DFT results

molybdenum(IV) oxide [No. 60], no spin | r²SCAN+rVV10 | volume 10.7 Å³/atom; vs experiment: MoO2 (P21/c): volume 10.96 Å³/atom (diffraction)
O5 Ru1 V2 [No. 2] | r²SCAN+U | D_calc 5.66 g cm⁻³ | ΔE vs. competing phases 40 meV atom⁻¹ | electronic density of states at the Fermi level N(EF) 0.35 per eV per atom
Ba13 S3 Se9 [No. 146] | r²SCANh | net spin moment 0.00 Bohr magnetons per atom
Cr1 Mg2 Zr1 [No. 11] | DFT-r2SCAN | D_calc 3.78 g cm⁻³ | ΔE vs. competing phases 121 meV atom⁻¹ | cohesive energy (E_coh) 3.04 eV/atom | electronic density of states at the Fermi level N(EF) 0.57 per eV per atom
NaTh2AgSb2O2 [P-4m2] | DFT-r2SCAN | net spin moment 0.00 Bohr magnetons per atom
B2 Co3 [No. 127] | DFT-r2SCAN | enthalpy of formation -0.11 eV/atom
SrCaLu2O5 [Cmc21] | DFT-r2SCAN | D_calc 7.22 g cm⁻³ | cohesive energy (E_coh) 6.47 eV/atom
Bi2 Sb2 Se3 [No. 166] | r²SCAN+D4 | K0 33 GPa
La2GeTe4 [Cc] | r²SCAN+rVV10 | calculated electronic band gap 0.93 eV
Bi2SbSe5 [C2/m] | r²SCAN+rVV10 | D_calc 6.69 g cm⁻³ | ΔE vs. competing phases 34 meV atom⁻¹ | cohesive energy (E_coh) 3.01 eV/atom
Ga1 Nb1 V2(102) [No. 131] | DFT-r2SCAN | E_surf 2.12 J/m^2
Mn2CoGe [Imm2] | DFT-r2SCAN | enthalpy of formation -0.14 eV/atom